Computed values

GaS (space group No. 166), +1.2% uniaxial strain along [11-20]; B3PW91; calculated band gap: 2.82 eV; vs experiment: GaS (3-layer polytype, R-3m): band gap 2.55 eV (film, room-temperature photoluminescence)
ordered Zr₀.₂₅Ti₀.₇₅O₂ (space group No. 6), +2.4% uniaxial strain along [010], other dimensions held; WC; hole mass (harmonic mean over directions): 1.480 m_e
scheelite ZrGeO₄, -1% biaxial strain in the (001) plane; HSE; volume: 10.3 Å³/atom; vs experiment: unstrained ZrGeO4 (I41/a): volume 10.41 Å³/atom (diffraction)
CV₂ (space group No. 164); HSE; elastic Debye temperature: 558.9 K; vs experiment: CV2 (phase not stated): Debye temperature 490 K (calorimetric, low-temperature specific heat)
Ge₅S₆ (space group No. 166); rev-vdW-DF2; volume: 19.8 Å³/atom
YTaN2O (space group P3221); GGA-PBEsol; energy of formation: -1.98 eV/atom
CdAl₂SnO₆ (space group No. 164), +2% biaxial strain in the (0001) plane, other dimensions held; HSE; calculated smallest direct gap: 0.254 eV
rock-salt TaC, -0.8% biaxial strain in the (001) plane; rVV10; density of states within about 0.2 eV of the Fermi level: 0.314 states/eV per atom; mean Fermi velocity: 9.603 10⁵ m/s; energy relative to the unstrained cell: 4.175 meV/atom; mean in-plane stress, positive in tension: -6.854 GPa
CrNi₃As₂ (space group No. 72); GGA-PBEsol; volume: 12.4 Å³/atom
Pb3CdSSe3 (space group P4mm), +0.5% biaxial strain in the (001) plane; GGA-PBEsol; energy relative to the unstrained cell: 0.478 meV/atom; mean in-plane stress, positive in tension: 0.707 GPa
HfTi₂Zn₂Al₂ (space group No. 12), +2.25% biaxial strain in the (001) plane; HSE; density of states within about 0.4 eV of the Fermi level: 0.505 states/eV per atom; energy relative to the unstrained cell: 11.68 meV/atom; mean in-plane stress, positive in tension: 4.920 GPa
Zr2N2O (space group I4/mmm), +3% biaxial strain in the (100) plane; SCAN+rVV10; energy relative to the unstrained cell: 17.97 meV/atom; mean in-plane stress, positive in tension: 5.776 GPa
C₁₂H₄N₂S₂ (space group No. 2); vdW-DF-cx; calculated band gap: 0.43 eV
Li₂PbF₆ (space group No. 146); GGA-PBEsol; energy of formation: -2.40 eV/atom
Rh₂CuNiAl₂ (space group No. 42); GGA-PBEsol; density of states within about 0.4 eV of the Fermi level: 0.661 states/eV per atom
USn (space group R-3m); HSE (remark: doubtful: it relaxed to a cell whose proportions differ from the given one's by over 8%); density of states within about 0.2 eV of the Fermi level: 0.581 states/eV per atom; spin polarisation near the Fermi level: 0.49 %; largest spin moment on one atom: 2.054 μB